First-principles data

Within PBE, HfZr3O8 (space group Pmm2) (+0.8% biaxial strain in the (100) plane) (remark: without LO-TO splitting) is found to have a highest-frequency Γ mode without LO–TO splitting of 672 cm^-1. Within PBEsol, cubic AlPb2PS6 (space group Fm-3m) (remark: without LO-TO splitting) is found to have a highest-frequency Γ mode without LO–TO splitting of 375 cm^-1. orthorhombic InGaPSb (space group Pmm2) (-1.6% isotropic strain within the (010) plane) was studied in PBEsol (remark: without LO-TO splitting), where its highest-frequency Γ mode without LO–TO splitting equals 306 cm^-1. tetragonal AgMnAs (space group P4/nmm) was studied in PET-OMat-S (machine-learned potential) (remark: without LO-TO splitting), where its highest-frequency Γ mode without LO–TO splitting equals 188 cm^-1. Within MACE-MPA-0 (machine-learned potential), YSc2InN4 (space group P4mm) (remark: without LO-TO splitting) is found to have a highest-frequency Γ mode without LO–TO splitting of 592 cm^-1. Within MACE-MPA-0 (machine-learned potential), orthorhombic KLaZr2O6 (space group Amm2) (remark: without LO-TO splitting) is found to have a highest-frequency Γ mode without LO–TO splitting of 753 cm^-1. Within PBE, TiGeO4 (space group F-43m) (remark: without LO-TO splitting) is found to have a highest-frequency Γ mode without LO–TO splitting of 990 cm^-1. Within MACE-MPA-0+D3(BJ) (machine-learned potential), cubic ordered AlSb0.25P0.75 (space group P-43m) (under uniaxial strain of +2% in the [001] direction) (remark: without LO-TO splitting) is found to have a highest-frequency Γ mode without LO–TO splitting of 398 cm^-1. diamond-cubic germanium (space group Fd-3m) was studied in PBE (remark: without LO-TO splitting), where its highest-frequency Γ mode without LO–TO splitting equals 272 cm^-1. Experiment gives it a highest zone-centre phonon of 300.5 cm⁻¹ (diamond cubic, 300 K, micro-Raman spectroscopy). tetragonal Ba2ZrGeO6 (space group I4/mmm) (with the lattice vectors of Ba2ZrPbO6) was studied in PBEsol (remark: without LO-TO splitting), where its highest-frequency Γ mode without LO–TO splitting equals 587 cm^-1. Within PET-OMAD-S (machine-learned potential), monoclinic Ag2In2Sn (space group Cm) (remark: without LO-TO splitting) is found to have a highest-frequency Γ mode without LO–TO splitting of 140 cm^-1. tetragonal SmNiFeSn2 (space group I-4m2) was studied in MACE-MPA-0 (machine-learned potential) (remark: without LO-TO splitting), where its highest-frequency Γ mode without LO–TO splitting equals 197 cm^-1. hexagonal Ru3Ni (space group P-6m2) (+2% isotropic strain within the (0001) plane) was studied in PBE (remark: without LO-TO splitting), where its highest-frequency Γ mode without LO–TO splitting equals 269 cm^-1. A sheet of CoCl2 (cobaltous chloride) (+2.4% equibiaxial in-plane strain) was studied in PBE (remark: without LO-TO splitting), where its highest-frequency Γ mode without LO–TO splitting equals 229 cm^-1. tetragonal caesium superoxide (space group I4/mmm) (-2.4% isotropic strain within the (001) plane) was studied in r2SCAN (remark: without LO-TO splitting), where its highest-frequency Γ mode without LO–TO splitting equals 1191 cm^-1. Experiment gives unstrained CsO2 (I4/mmm) a highest zone-centre phonon of 1137 cm⁻¹ (300 K, Raman). Within LDA, trigonal In2SSe2 (space group P-3m1) (remark: without LO-TO splitting) is found to have a highest-frequency Γ mode without LO–TO splitting of 225 cm^-1. hexagonal La2ScAlO6 (space group P-6m2) (with the lattice vectors of Y2ScAlO6) was studied in MACE-MPA-0 (machine-learned potential) (remark: without LO-TO splitting), where its highest-frequency Γ mode without LO–TO splitting equals 872 cm^-1. rhombohedral YZnGaO4 (space group R3m) was studied in PBE (remark: without LO-TO splitting), where its highest-frequency Γ mode without LO–TO splitting equals 638 cm^-1. Within PBEsol, a sheet of LiBr (+1.6% biaxial strain in its plane) (remark: without LO-TO splitting) is found to have a highest-frequency Γ mode without LO–TO splitting of 328 cm^-1. tetragonal Co2NiSi6 (space group I4/mmm) (ε = +2% along [100], all other strain components zero) was studied in MACE-MPA-0 (machine-learned potential) (remark: without LO-TO splitting), where its highest-frequency Γ mode without LO–TO splitting equals 358 cm^-1. Within PET-OMat-S (machine-learned potential), rock salt titanium(III) nitride (space group Fm-3m) (pressure: 12 GPa) (remark: without LO-TO splitting) is found to have a highest-frequency Γ mode without LO–TO splitting of 534 cm^-1. Mg7S6Se (space group Imm2) was studied in PET-OMat-S (machine-learned potential) (remark: without LO-TO splitting), where its highest-frequency Γ mode without LO–TO splitting equals 394 cm^-1. MgZnSSe (space group P3m1) (+2% biaxial strain in the (0001) plane) was studied in PBE (remark: without LO-TO splitting), where its highest-frequency Γ mode without LO–TO splitting equals 325 cm^-1. cubic CdO (cadmium monoxide) (space group F-43m) (-0.75% isotropic strain within the (001) plane) was studied in LDA (remark: without LO-TO splitting), where its highest-frequency Γ mode without LO–TO splitting equals 363 cm^-1. Experiment gives unstrained CdO (rocksalt, Fm-3m) a highest zone-centre phonon of 262 cm⁻¹ (infrared measurements). MoSb (space group P-6m2) was studied in LDA (remark: without LO-TO splitting), where its highest-frequency Γ mode without LO–TO splitting equals 258 cm^-1. tetragonal ordered Sn0.75Ge0.25 (space group P-4m2) ((001) in-plane biaxial strain of -2.4%, no out-of-plane cell relaxation) was studied in PW91 (remark: without LO-TO splitting), where its highest-frequency Γ mode without LO–TO splitting equals 214 cm^-1. Al3AsSb2 (space group P3m1) was studied in PBEsol (remark: without LO-TO splitting), where its highest-frequency Γ mode without LO–TO splitting equals 353 cm^-1. Within r2SCAN, chalcopyrite silver selenogallate (-3.6% isotropic strain within the (001) plane) (remark: without LO-TO splitting) is found to have a highest-frequency Γ mode without LO–TO splitting of 247 cm^-1. In the lab, unstrained AgGaSe2 (I-42d) shows a highest zone-centre phonon of 252 cm⁻¹ (by infrared spectroscopy). altaite (lead monotelluride) (ε = +2.4% along [001], all other strain components zero) was studied in PBEsol (remark: without LO-TO splitting), where its highest-frequency Γ mode without LO–TO splitting equals 42 cm^-1. Measurements on unstrained PbTe (rocksalt, Fm-3m) find a highest zone-centre phonon of 31.46 cm⁻¹ (296 K, inelastic neutron scattering). Within SevenNet-0 (machine-learned potential), rhombohedral ZnPbSSe (space group R3m) (remark: doubtful: it relaxed to a cell whose proportions differ from the given one's by over 8%; without LO-TO splitting) is found to have a highest-frequency Γ mode without LO–TO splitting of 227 cm^-1. Within PET-MAD-S 1.6 (machine-learned potential), rhombohedral Hf2Mo2C3 (space group R3m) (remark: without LO-TO splitting) is found to have a highest-frequency Γ mode without LO–TO splitting of 666 cm^-1. orthorhombic K2ZnO2 (space group Immm) was studied in PBEsol (remark: without LO-TO splitting), where its highest-frequency Γ mode without LO–TO splitting equals 502 cm^-1.